At the DFT-r2SCAN level, CdO<sub>4</sub>PbSr [P2/m] shows a volume of 14 Å3/atom.

In experiments on Ga6Hf3Mn2 (Pmmn), the volume is 16.38 Å³/atom (diffraction). At the DFT-r2SCAN level, Ga<sub>6</sub>Hf<sub>3</sub>Mn<sub>2</sub> [Pmmn] shows a volume of 16 Å3/atom.

According to DFT-r2SCAN, PaSi2 [P6/mmm] has a volume of 18 Å3/atom.

At the DFT-r2SCAN level, BrCd<sub>2</sub>FO [C2/m] shows a volume of 18 Å3/atom.

At the DFT-r2SCAN level, AgSc<sub>2</sub>Sn<sub>3</sub> [C2/c] shows a volume of 22 Å3/atom.

According to DFT-r2SCAN, MnTi<sub>4</sub>Zr [C2/m] has a volume of 17 Å3/atom.

At the DFT-r2SCAN level, AgCu<sub>2</sub>Ga<sub>2</sub>Zn<sub>2</sub> [C2/m] shows a volume of 14 Å3/atom.

At the DFT-r2SCAN level, Ca2Zn3Ga5 [P-4m2] shows a volume of 19 Å3/atom.

At the DFT-r2SCAN level, Au<sub>5</sub>Ge<sub>2</sub>Sb<sub>2</sub> [C2/m] shows a volume of 22 Å3/atom.

At the DFT-r2SCAN level, KZn2(HPO4)(PO4) [P-1] shows a volume of 14 Å3/atom.

At the DFT-r2SCAN level, CrV2Te4 [Cm] shows a volume of 25 Å3/atom.

At the DFT-r2SCAN level, AgCrSnSe3 [Cmcm] shows a volume of 24 Å3/atom.